Computed values

- Zr6NiInGa [P-6]: HSE12 incompressibility 117 GPa
- Cu3Al [I4/mmm]: r²SCAN incompressibility 150 GPa
- CaPdO3 [P6_322]: SG4 incompressibility 104 GPa
- Ga4AlP5 [I-4]: PET-OMAD-S (machine-learned potential) incompressibility 79 GPa
- Nb3Zn [Pm-3n]: HSEsol incompressibility 183 GPa
- BaMgAgGe2 [I-4m2]: PBEsol incompressibility 57 GPa
- Ca3SbBr3 [Pm-3m]: MACE-MPA-0 (machine-learned potential) incompressibility 33 GPa
- AlGa2PAs2 [I-4m2]: SevenNet-l3i5 (machine-learned potential) incompressibility 67 GPa
- Cu2CdSnS2Se2 [Fmm2]: PBEsol incompressibility 68 GPa
- MnCoPtNi [Pmmm]: PBEsol incompressibility 229 GPa
- Cs6Te2SeS [P3]: PET-MAD-S 1.6 (machine-learned potential) incompressibility 13 GPa
- Sr4ZnO5 [I4/mmm]: MACE-MPA-0 (machine-learned potential) incompressibility 82 GPa
- SnPb6Si [P3m1]: PBEsol incompressibility 34 GPa
- YLuAl6 [P-6m2]: PET-OMat-S (machine-learned potential) incompressibility 70 GPa
- Hg2Zn5S4Se3 [R3m]: PET-OMAD-S (machine-learned potential) incompressibility 63 GPa
- CdLuAsS [R3m]: PBEsol incompressibility 52 GPa
- Ag2HgSiTeSe3 [Pmn2_1]: MACE-MPA-0 (machine-learned potential) incompressibility 38 GPa
- CdZn3Se2Te2 [P3m1]: PBEsol incompressibility 52 GPa
- orthorhombic iron diselenide, pressure: 4 GPa: r²SCAN incompressibility 145 GPa [observed: FeSe2 (marcasite-type orthorhombic, Pnnm) at ambient pressure: bulk modulus 121.6 GPa (single crystal, 300 K, single-crystal X-ray microdiffraction in diamond anvil cell)]
- Mg2InPN4 [Pmn21]: MACE-MPA-0 (machine-learned potential) incompressibility 135 GPa
- Ca2Zn2SiGe [C2/m]: PET-OMat-S (machine-learned potential) incompressibility 45 GPa
- Li2Tl2STe2Se [C2]: PBEsol incompressibility 29 GPa
- Lu4CS3 [I4/mmm]: PBEsol incompressibility 112 GPa
- CdHg4Zn3Te8 [R3m]: Stillinger-Weber (force field) incompressibility 47 GPa